DFT results

* V7Pd9 [I4/mmm]: PBEsol D(E) averaged from about 0.4 eV below to about 0.4 eV above E_F 1.045 states/eV per atom
* YCo2Si2 [I4/mmm], at 5 GPa: r²SCAN ΔV/V_0 -2.947 %
* ordered Sn0.5Si0.5As [I-42d, tetragonal]: LAK (remark: doubtful: it relaxed to a cell whose proportions differ from the given one's by over 8%) average volume per atom 27 Å³ per atom
* carbon dioxide (CO2) [Fm-3m, cubic]: RPA@r2SCAN heat of formation 2.4 eV/atom
* Ca2Si3O8 [C2/m, monoclinic]: TM CBM effective mass 0.48 mₑ
* GaPdCr6 [Pm-3, cubic]: RPA@PBEsol (remark: doubtful: it includes the strain energy of another functional's geometry) heat of formation 0.0 eV/atom
* Sc4RuFe [I422], at 4 GPa: PBEsol D(E) averaged from about 0.2 eV below to about 0.2 eV above E_F 0.850 states/eV per atom, G_H 31.57 GPa, E_VRH 86.65 GPa, single-crystal elastic constant C11 166.2 GPa, single-crystal elastic constant C12 99.51 GPa, single-crystal elastic constant C13 74.81 GPa
* ordered IrSnSe0.5S0.5 [Pc, monoclinic]: HSE06 average volume per atom 19 Å³ per atom
* Sb2SnTeSe4 [P1, triclinic]: PBEsol heat of formation -0.1 eV/atom
* SnCdBe4S6 [P2/m, monoclinic]: optB86b-vdW D(E) averaged from about 0.4 eV below to about 0.4 eV above E_F 0.050 states/eV per atom
* Ti2Fe2Ir2SnAl [P-4m2]: HISS calculated energy gap 0.0 eV
* Zr7HfC4As [R3m, rhombohedral]: LAK calculated energy gap 0.0 eV
* TiSe5 [Cmcm, orthorhombic], -1.2% (010) biaxial strain: rev-vdW-DF2 average volume per atom 24 Å³ per atom
* Tl6AlGaPtO8 [F-43m]: MACE-MPA-0 (machine-learned potential) bulk modulus K 76 GPa
* Sn3V2S6Se4 [P3m1, trigonal]: HSE06+D3(BJ) calculated energy gap 0.0 eV
* 4H-gallium(II) selenide: GLLB-SC reciprocal of the direction-averaged inverse hole effective mass 0.324 mₑ; vs observed: GaSe (P63mc): hole mass = 1.33 m_e (film, 2 layers, in the basal plane, room-temperature ARPES)